DFT results

Compound & Symmetry & Case & experiment & Functional & Remark & Result \\
\hline
SnSi2C3 & P63mc & - & - & r2SCAN & - & formation energy 0.16 eV/atom \\
GeZrBi$_{2}$Br$_{2}$ & - & freestanding sheet & - & PBE & - & formation energy -0.37 eV/atom \\
Mg$_{2}$AsI & R3m & - & - & PBEsol & - & electron effective mass 0.14 m_e \\
TaAs$_{2}$ & I4/mmm & - & - & MACE-MPA-0 (machine-learned potential) & - & elastic constant C44 88.41 GPa; Poisson's ratio (Hill average) 0.241; longitudinal speed of sound in a polycrystal 5.137 km/s; transverse speed of sound in a polycrystal 3.002 km/s; elastic Debye temperature 385.6 K \\
CdSeMoO$_{6}$ & - & freestanding sheet, under an in-plane biaxial strain of +1% & - & r2SCAN & - & ionization potential 8.86 eV \\
B1 LiCl & - & -1% biaxial strain parallel to (001) & - & PBE+D4 & - & lowest optical phonon at the zone centre (negative if imaginary) 174.2 cm⁻¹ \\
Nb$_{2}$CSi & R$\bar{3}$m & at 5 GPa & - & r2SCAN & - & volume 13.8 Å³/atom \\
zinc-blende GaSb & F-43m & - & band gap 0.81 eV (zincblende, 4 K) & revPBE+D3 & - & theoretical band gap 0.00 eV \\
defect chalcopyrite CdGa$_{2}$Te$_{4}$ & - & - & - & PBE & - & theoretical smallest direct gap 1.049 eV \\
PdAu & Imma & - & - & LAK & doubtful: it includes the strain energy of another functional's geometry & formation energy -0.05 eV/atom \\
Li2HN & R3m & - & - & PBE & - & theoretical band gap 2.56 eV \\
Ga$_{2}$Al$_{4}$As$_{3}$Sb$_{3}$ & Cm & - & - & HSE06@PBE & - & theoretical smallest direct gap 0.998 eV \\
WMoSe$_{3}$Te & P3m1 & - & - & SCAN & - & theoretical smallest direct gap 0.975 eV \\
ordered AlP$_{0.5}$As$_{0.5}$ & R3m & at 8 GPa & - & PBE & - & hole mass (harmonic mean over directions) 0.302 m_e \\
MnCoPd$_{2}$ & Pmmm & under uniaxial strain of +1% in the [001] direction & - & LAK & doubtful: the cells may be in different spin or electronic states, so their differences needn't come from the stated change & density of states within about 0.2 eV of the Fermi level 0.405 states/eV per atom; mean Fermi velocity 5.958 10⁵ m/s; spin polarisation near the Fermi level -39.92 %; largest spin moment on one atom 4.049 μB \\
PbSnBi$_{2}$ & R3m & - & - & optB88-vdW & doubtful: it includes the strain energy of another functional's geometry & formation energy 0.14 eV/atom \\
ZrMoN$_{2}$ & P$\bar{6}$ & - & - & PET-OMat-S (machine-learned potential) & - & shear modulus (Hill average) 128.8 GPa; Young's modulus (Hill average) 332.0 GPa; elastic constant C11 412.9 GPa; elastic constant C12 203.1 GPa; elastic constant C13 153.2 GPa; elastic constant C33 513.1 GPa \\
Ba$_{2}$GaFeO$_{4}$F$_{2}$ & I4/mmm & cell parameters taken from Ba$_{2}$ScGaO$_{4}$F$_{2}$ & - & PBEsol & - & largest spin moment on one atom 3.685 μB \\
Fe$_{2}$WMoO$_{8}$ & P2 & - & - & PET-OMat-S (machine-learned potential) & - & volume 11.7 Å³/atom \\
Sc$_{4}$HfZrSi$_{2}$O$_{14}$ & Cm & - & - & SevenNet-l3i5 (machine-learned potential) & - & bulk modulus 119 GPa \\
Eu$_{3}$La$_{3}$Ga$_{2}$O$_{10}$ & Fmm2 & - & - & PBEsol & - & magnetic moment 1.11 μB/atom \\
SbNbO$_{4}$ & Cmmm & - & SbNbO4 (Pna21): band gap 3.12 eV (powder) & PBE & - & theoretical smallest direct gap 0.489 eV \\
B$_{6}$P$_{5}$N & Cm & - & - & r2SCAN & - & lattice constant a 5.377 Å; lattice constant b 9.321 Å; lattice constant c 5.372 Å; density 3.053 g/cm³; mean distance to the nearest neighbour 1.801 Å; β of the conventional cell 109.2 ° \\
GeBi$_{2}$Te$_{4}$ & - & freestanding sheet, uniaxial strain ε$_{yy}$ = -1.6%, y in-plane and ⊥ shortest lattice vector & - & PBE & - & ionization potential 5.14 eV \\
SnTe & - & freestanding sheet & - & HSE06 & - & electron affinity 3.96 eV \\
TaAsCl & P6$_{3}$mc & - & - & PBE & - & theoretical band gap 0.00 eV \\
Co3Ni4Cu3 & P3m1 & -1% biaxial strain in the (0001) plane & - & PBEsol & - & strain normal to the (0001) plane 0.627 % \\
La$_{2}$TiInO$_{6}$ & P4/mmm & - & - & SevenNet-0 (machine-learned potential) & - & formation energy -2.73 eV/atom \\
GaSe & - & sheet & - & PBEsol+SOC & - & ionization potential 5.82 eV \\
In4B2P5As & Pm & - & - & PET-OMAD-S (machine-learned potential) & - & volume 20.3 Å³/atom \\
LuNbO4 & P-4m2 & at 4 GPa & - & MACE-MPA-0 (machine-learned potential) & - & volume 11.0 Å³/atom \\
Li$_{2}$EuGaF$_{7}$ & Imma & - & - & PBE+U & - & volume 12.7 Å³/atom \\